Calculated properties

Crystal, Symmetry, System, measured, Method, Result
Ni₃Fe, R3̄m, -, -, DFT-PBEsol, lattice constant a 2.460 Å; lattice constant c 24.18 Å; density 9.117 g/cm³; mean distance to the nearest neighbour 2.460 Å
demicheleite-(I) (BiSI), -, -3% axial strain in the [100] direction, "BiSI (Pnma): a = 8.513, b = 4.176, c = 10.262 Å (powder X-ray diffraction, on the paper's own axes); unstrained BiSI (paraelectric phase I, Pnma): density 6.6 g/cm³", r2SCAN+D3(BJ), lattice constant a 8.346 Å; lattice constant b 4.184 Å; lattice constant c 10.53 Å; density 6.649 g/cm³; mean distance to the nearest neighbour 2.804 Å; shortest distance from S to its first shell of neighbours 2.596 Å
Y₂CoMnO₆, P2₁/c, -, "a = 5.231, b = 5.586 Å (300 K, synchrotron powder diffraction, on the paper's own axes)", PBE+U, lattice constant a 5.283 Å; lattice constant b 5.620 Å; lattice constant c 9.209 Å; β of the conventional cell 124.6 °
CsCu2Cl3, Cmcm, +3% biaxial strain in the (001) plane, "CsCu2Cl3 (Cmcm): a = 9.49, b = 11.88, c = 5.61 Å (diffraction, on the paper's own axes)", DFT-r2SCAN, lattice constant a 10.11 Å; lattice constant b 12.58 Å; lattice constant c 5.143 Å; density 3.722 g/cm³; mean distance to the nearest neighbour 2.522 Å; shortest distance from Cs to its first shell of neighbours 3.548 Å
TiO₂(B), C2/m, +1.5% biaxial strain parallel to (100), "TiO2 (C2/m): a = 12.179, b = 3.741, c = 6.525 Å (powder, diffraction, on the paper's own axes); unstrained TiO2 (TiO2(B), monoclinic, C2/m): density 3.73 g/cm³", DFT-PBEsol, lattice constant a 12.04 Å; lattice constant b 3.790 Å; lattice constant c 6.635 Å; density 3.678 g/cm³; mean distance to the nearest neighbour 1.861 Å; shortest distance from Ti to its first shell of neighbours 1.774 Å
SrZn₂Ge₂, I4/mmm, under an applied pressure of 1 GPa, "SrZn2Ge2 (I4/mmm) at ambient pressure: a = 4.391, c = 10.632 Å (powder XRD)", DFT-r2SCAN, lattice constant a 4.364 Å; lattice constant c 10.49 Å; density 6.042 g/cm³; mean distance to the nearest neighbour 2.705 Å; shortest distance from Zn to its first shell of neighbours 2.572 Å; longest distance from Zn to its first shell of neighbours 2.572 Å
In₅AlSb₆, P4̄m2, under an applied pressure of 6 GPa, -, DFT-r2SCAN, lattice constant a 4.440 Å; lattice constant c 18.78 Å; density 5.973 g/cm³; mean distance to the nearest neighbour 2.706 Å; mean distance from the Sb site to its 4 nearest neighbours 2.717 Å
BaSrTi₂O₆, Imm2, -, -, DFT-PBE, lattice constant a 5.694 Å; lattice constant b 7.924 Å; lattice constant c 5.732 Å; density 5.351 g/cm³; mean distance to the nearest neighbour 2.061 Å; shortest distance from Ba to its first shell of neighbours 2.769 Å
ZrNb₂N₃, Immm, -1.2% biaxial strain parallel to (100), -, DFT-PBE, lattice constant a 3.172 Å; lattice constant b 4.416 Å; lattice constant c 9.488 Å; density 7.973 g/cm³; mean distance to the nearest neighbour 2.203 Å; shortest distance from N to its first shell of neighbours 2.201 Å
InGa₂PAs₂, P3m1, -2.4% axial strain in the [11̄00] direction, -, DFT-PBE, lattice constant a 4.042 Å; lattice constant c 10.16 Å; density 4.948 g/cm³; mean distance to the nearest neighbour 2.461 Å; shortest distance from P to its first shell of neighbours 2.391 Å; longest distance from P to its first shell of neighbours 2.473 Å
RuNiAl2, P4mm, +0.5% uniaxial strain along [001], -, DFT-PBE, lattice constant a 2.995 Å; lattice constant c 17.29 Å; density 6.865 g/cm³; mean distance to the nearest neighbour 2.544 Å; shortest distance from Ru to its first shell of neighbours 2.540 Å; longest distance from Ru to its first shell of neighbours 3.066 Å
FeCuZnAl, P4mm, under an applied pressure of 8 GPa, -, DFT-PBE, lattice constant a 2.671 Å; lattice constant c 6.862 Å; density 7.181 g/cm³; mean distance to the nearest neighbour 2.541 Å